- TiSnTeS3, sheet, on the lattice of ZrSnTeS3: HISS (remark: doubtful: this k-mesh is coarse for a metal) WF 6.07 eV
- BeCd2SeTe2 (Imm2): DFT-r2SCAN volume 28.3 Å³ per atom
- InGa4P4Sb (R3m), on the lattice of InAl4P4Sb: LAK theoretical direct band gap 0.431 eV
- hexagonal LiO (P63/mmc): DFT (LDA) volume 7.7 Å³ per atom [experiment: volume 8.37 Å³/atom (diffraction)]
- monoclinic AgKIn2O2 (No. 8): MACE-MPA-0 (machine-learned potential) volume 23.9 Å³ per atom
- orthorhombic Na2H11PO8 (No. 31), -1.5% uniaxial strain along [100]: r2SCAN+D3(BJ) volume 9.2 Å³ per atom [experiment: unstrained Na2H11PO8 (Pmn21): volume 9.72 Å³/atom (diffraction)]
- rhombohedral NiGaSi2O6 (No. 146), R3 order with 23% unlike pairs: DFT-r2SCAN calculated density 4.591 g/cm³, avg. NN distance rNN 1.790 Å, lattice constant a 4.787 Å, c 30.68 Å
- Rh (Fm-3m), -1% biaxial strain in the (110) plane: DFT-PBEsol DOS within ~0.2 eV of EF 1.269 states/eV per atom, mean Fermi speed 6.242 10⁵ m/s, energy relative to the unstrained structure 5.456 meV per atom, half-trace of the in-plane stress tensor (compression negative) -6.526 GPa
- cubic Nd3GeN (No. 221): PET-OMat-S (machine-learned potential) (remark: without LO-TO splitting) ω_max(Γ) 394 cm⁻¹
- orthorhombic Au2SnBi (No. 51): DFT-r2SCAN volume 24.5 Å³ per atom
- tetragonal Sr2IrPtSi2 (No. 115): mBEEF formation energy per atom -0.75 eV/atom
- trigonal MgPb3Sn2S6 (No. 156): PET-OMat-S (machine-learned potential) B0 54 GPa
- triclinic H3Se2 (No. 1): PET-OMAD-S+D3(BJ) (machine-learned potential) volume 14.2 Å³ per atom
- tetragonal AlCrRh4Ga2 (No. 123): r2SCAN+rVV10 formation energy per atom -0.73 eV/atom
- rhombohedral ordered Ga0.6Al0.4P0.8As0.2 (No. 160), +1.5% biaxial strain in the (0001) plane, other dimensions held: MS1 theoretical E_gap 1.69 eV
- beta-tungsten monoboride (No. 63), +2.4% biaxial strain in the (001) plane, other dimensions held: HSE03 theoretical E_gap 0.00 eV [experiment: unstrained WB (β, orthorhombic Bf CrB-type, Cmcm): band gap 0 eV (metallic, no gap)]
- monoclinic W2VSe6 (No. 8): optB88-vdW (remark: doubtful: it includes the strain energy of another functional's geometry) formation energy per atom -0.59 eV/atom
- orthorhombic WMoAuAl5 (No. 25): DFT-PBEsol DOS within ~0.2 eV of EF 0.196 states/eV per atom, Hill-averaged shear modulus GH 96.61 GPa, Hill Young's modulus EH 241.9 GPa, isotropic Poisson ratio (VRH) 0.252, polycrystalline P-wave velocity 5.867 km s⁻¹, speed of sound (shear waves, polycrystal) 3.379 km s⁻¹
- orthorhombic thallium lead iodide (TlPbI3) (No. 62): WC (remark: doubtful: it includes the strain energy of another functional's geometry) formation energy per atom -0.86 eV/atom
- monoclinic Sr5CaO6 (No. 12), -1% biaxial strain in the (010) plane: v2-sregTM theoretical direct band gap 3.364 eV
- tetragonal V4MoIr5 (No. 123): TM (remark: doubtful: it includes the strain energy of another functional's geometry) formation energy per atom -0.45 eV/atom
- Pt2Cu3Al5 (P4/mmm), +2.4% uniaxial strain along [110]: DFT-r2SCAN average strain perpendicular to the loading direction -0.751 %
- Zn3In2Se6 (R3): PBEsol+D3(BJ) theoretical direct band gap 0.844 eV
- Cu3Mg (Pm-3m): DFT-r2SCAN (remark: without LO-TO splitting) ω_max(Γ) 313 cm⁻¹